Calculated properties

## tetragonal PdSi [I4/mmm]
r2SCAN meta-GGA results
volume: 19.7 Å^3/atom
observed: PdSi (Pnma): volume = 14.65 Å³/atom (diffraction)

## beta-Ga2Se3 [Cc]
r²SCAN+rVV10 results
volume: 24.6 Å^3/atom
observed: volume = 24.56 Å³/atom (diffraction)

## monoclinic V4WMo3O22 [Cc]
r2SCAN meta-GGA results
volume: 13.1 Å^3/atom

## CaY2Te4 [Pnma]
r²SCAN+rVV10 results
volume: 36.9 Å^3/atom

## rhombohedral TaMoTe2S2 [R-3m]
optB86b-vdW results
volume: 22.0 Å^3/atom

## PtTi2O6 [Pnma]
r²SCAN+U results
volume: 11.6 Å^3/atom

## rhombohedral PdZr8P4Se8 [R3m]
r2SCAN meta-GGA results
volume: 22.3 Å^3/atom

## tetragonal BaCaBe4N4 [P4/nbm]
r2SCAN meta-GGA results
volume: 11.9 Å^3/atom

## La5Ge2As2 [P-3m1]
r²SCAN+D4 results
volume: 33.2 Å^3/atom

## monoclinic CaAs2O6 [C2/c]
r2SCAN meta-GGA results
volume: 15.1 Å^3/atom

## rhombohedral Ir5Al4Si [R-3m]
r2SCAN meta-GGA results
volume: 13.4 Å^3/atom

## Mo5O12 [R-3c]
r²SCAN+U results
volume: 18.9 Å^3/atom

## orthorhombic Mn2TiO6 [Pnnm]
r2SCAN meta-GGA results
volume: 9.6 Å^3/atom

## CsTh6Al9Si7As2 [P-6m2]
r2SCAN meta-GGA results
volume: 22.6 Å^3/atom

## hexagonal TiTa2ZnC2 [P63/mmc]
r2SCAN meta-GGA results
volume: 13.0 Å^3/atom

## Hf2Ru3In2 [I4/mmm]
r2SCAN meta-GGA results
volume: 17.5 Å^3/atom

## ThIr [Cmcm]
r2SCAN meta-GGA results
volume: 23.4 Å^3/atom

## orthorhombic Zr3(CN2)N3 [Pmmm]
r2SCAN meta-GGA results
volume: 14.3 Å^3/atom

## trigonal K3Fe2Co10As36 [P-3]
r2SCAN meta-GGA results
volume: 16.8 Å^3/atom

## monoclinic Mg11PtW12O48 [P2]
r²SCANh results
volume: 10.9 Å^3/atom

## cubic InPaO3 [Pm-3m]
r2SCAN meta-GGA results
volume: 16.8 Å^3/atom

## cubic Be27TeS26 [F-43m]
r2SCAN meta-GGA results
volume: 14.8 Å^3/atom

## δ-TaN [Fm-3m]
r²SCAN+rVV10 results
volume: 10.6 Å^3/atom
observed: TaN (P6/mmm): volume = 11.31 Å³/atom (diffraction)

## rhombohedral CmSi62P [R3m]
r2SCAN meta-GGA results
volume: 20.5 Å^3/atom